Simulation summary

Q: What does MACE-MPA-0 (machine-learned potential) give for In2GaNSb2 (P3m1) (remark: without LO-TO splitting)?
A: The highest-frequency Γ mode without LO–TO splitting is 519 cm⁻¹.

Q: What does SevenNet-l3i5 (machine-learned potential) give for ordered Ge0.625Sn0.375 (R3m) (remark: without LO-TO splitting)?
A: The highest-frequency Γ mode without LO–TO splitting is 225 cm⁻¹.

Q: What does rVV10 give for InSb (P4/nmm) (remark: without LO-TO splitting)?
A: The highest-frequency Γ mode without LO–TO splitting is 138 cm⁻¹.
Experimentally, InSb (zinc blende, F-43m) has a highest zone-centre phonon of 180 cm⁻¹ (Raman spectroscopy).

Q: What does HSE06 hybrid DFT give for SiC (P3m1) (+3% uniaxial strain along [11-20], other dimensions held) (remark: without LO-TO splitting)?
A: The highest-frequency Γ mode without LO–TO splitting is 940 cm⁻¹.
In the lab, unstrained SiC (3-layer polytype, F-43m) shows a highest zone-centre phonon of 795 cm⁻¹ (Raman).

Q: What does HSE06 hybrid DFT give for BaSrPt2Ga2Sn4 (Amm2) (remark: without LO-TO splitting)?
A: The highest-frequency Γ mode without LO–TO splitting is 204 cm⁻¹.

Q: What does HSE06 hybrid DFT give for Ta3In (P4/mmm) (biaxially strained by -2.4% in the (100) plane) (remark: without LO-TO splitting)?
A: The highest-frequency Γ mode without LO–TO splitting is 191 cm⁻¹.

Task: estimate the SevenNet-l3i5 (machine-learned potential) result for inverse Heusler Ti2CoSi (remark: without LO-TO splitting).
Answer: highest-frequency Γ mode without LO–TO splitting 347 cm⁻¹

Q: What does Hartree-Fock give for Cd2Sb2O7 (C2/m) (remark: without LO-TO splitting)?
A: The highest-frequency Γ mode without LO–TO splitting is 967 cm⁻¹.

Task: estimate the PET-OMat-S (machine-learned potential) result for MgZn3SeTe2S (Pm) (remark: without LO-TO splitting).
Answer: highest-frequency Γ mode without LO–TO splitting 345 cm⁻¹

Task: estimate the SevenNet-0 (machine-learned potential) result for ScMo5 (C2/m) (biaxially strained by +1.5% in the (001) plane) (remark: without LO-TO splitting).
Answer: highest-frequency Γ mode without LO–TO splitting 233 cm⁻¹

Q: What does GGA-PBEsol give for CdHg2Zn3Se6 (P3m1) (remark: without LO-TO splitting)?
A: The highest-frequency Γ mode without LO–TO splitting is 229 cm⁻¹.

Task: estimate the GGA-PBEsol result for ZrRuNiAl (F-43m) (remark: without LO-TO splitting).
Answer: highest-frequency Γ mode without LO–TO splitting 286 cm⁻¹

Task: estimate the DFT-LDA result for Bi2STeCl2 (P3m1) ([0001] axis strained by +2%, remaining dimensions unchanged) (remark: without LO-TO splitting).
Answer: highest-frequency Γ mode without LO–TO splitting 253 cm⁻¹

Task: estimate the vdW-DF2 result for B8 BaO (remark: without LO-TO splitting).
Answer: highest-frequency Γ mode without LO–TO splitting 406 cm⁻¹
Measurements on BaO (Fm-3m) find a highest zone-centre phonon of 146 cm⁻¹ (infrared TO mode).

Task: estimate the GGA-PBEsol result for RuIr5 (Cmmm) (biaxially strained by +1% in the (001) plane) (remark: without LO-TO splitting).
Answer: highest-frequency Γ mode without LO–TO splitting 217 cm⁻¹

Q: What does GGA-PBEsol give for Cd3BiClI2 (Pm) (remark: without LO-TO splitting)?
A: The highest-frequency Γ mode without LO–TO splitting is 195 cm⁻¹.

Task: estimate the r2SCAN meta-GGA result for InGaAl2P2Sb2 (P2) (biaxially strained by +2.4% in the (001) plane) (remark: without LO-TO splitting).
Answer: highest-frequency Γ mode without LO–TO splitting 363 cm⁻¹

Task: estimate the r2SCAN meta-GGA result for SrHfO3 (R-3) (remark: without LO-TO splitting).
Answer: highest-frequency Γ mode without LO–TO splitting 665 cm⁻¹

Q: What does GGA-PBEsol give for Al2Se3 (Cc) (remark: without LO-TO splitting)?
A: The highest-frequency Γ mode without LO–TO splitting is 416 cm⁻¹.

Q: What does r2SCAN meta-GGA give for AgBC4N4 (P-43m) (+1.5% [111] uniaxial strain) (remark: without LO-TO splitting)?
A: The highest-frequency Γ mode without LO–TO splitting is 2322 cm⁻¹.

Q: What does r2SCAN meta-GGA give for AlNbO4 (F-43m) (pressure: 2 GPa) (remark: without LO-TO splitting)?
A: The highest-frequency Γ mode without LO–TO splitting is 1070 cm⁻¹.

Q: What does HSE06 hybrid DFT give for MgCuAl (Imma) (pressure: 15 GPa) (remark: without LO-TO splitting)?
A: The highest-frequency Γ mode without LO–TO splitting is 526 cm⁻¹.

Q: What does GGA-PBEsol give for CaCo3SnGe (P-6m2) (on the lattice of CaRh3SnGe) (remark: without LO-TO splitting)?
A: The highest-frequency Γ mode without LO–TO splitting is 243 cm⁻¹.

Q: What does Stillinger-Weber (force field) give for Cd2Hg3STe4 (Cm) ([010] axis strained by -2.4%, remaining dimensions unchanged) (remark: without LO-TO splitting)?
A: The highest-frequency Γ mode without LO–TO splitting is 337 cm⁻¹.

Task: estimate the MACE-MPA-0 (machine-learned potential) result for Ba3Zn2As4 (C2/m) (in the unit cell of Ba3Zn2P4) (remark: without LO-TO splitting).
Answer: highest-frequency Γ mode without LO–TO splitting 246 cm⁻¹

Task: estimate the GGA-PBEsol result for ordered Ba0.5Ca0.5As (P-6m2) (remark: without LO-TO splitting).
Answer: highest-frequency Γ mode without LO–TO splitting 222 cm⁻¹

Task: estimate the GGA-PBEsol result for AuCd-type NbPt (remark: without LO-TO splitting).
Answer: highest-frequency Γ mode without LO–TO splitting 214 cm⁻¹

Q: What does r2SCAN meta-GGA give for ordered AlP0.75Sb0.25 (Amm2) (remark: without LO-TO splitting)?
A: The highest-frequency Γ mode without LO–TO splitting is 431 cm⁻¹.

Task: estimate the GGA-PBEsol result for ordered TiTe0.75Se0.25 (C2) (remark: without LO-TO splitting).
Answer: highest-frequency Γ mode without LO–TO splitting 286 cm⁻¹

Task: estimate the HSE06 hybrid DFT result for Al5Zn (P-6m2) (remark: without LO-TO splitting).
Answer: highest-frequency Γ mode without LO–TO splitting 307 cm⁻¹

Task: estimate the MACE-MPA-0 (machine-learned potential) result for RhPt5 (Cmmm) (biaxially strained by -1.5% in the (010) plane) (remark: without LO-TO splitting).
Answer: highest-frequency Γ mode without LO–TO splitting 196 cm⁻¹

Task: estimate the AM05 result for Sc2CdIn (Fm-3m) (remark: without LO-TO splitting).
Answer: highest-frequency Γ mode without LO–TO splitting 204 cm⁻¹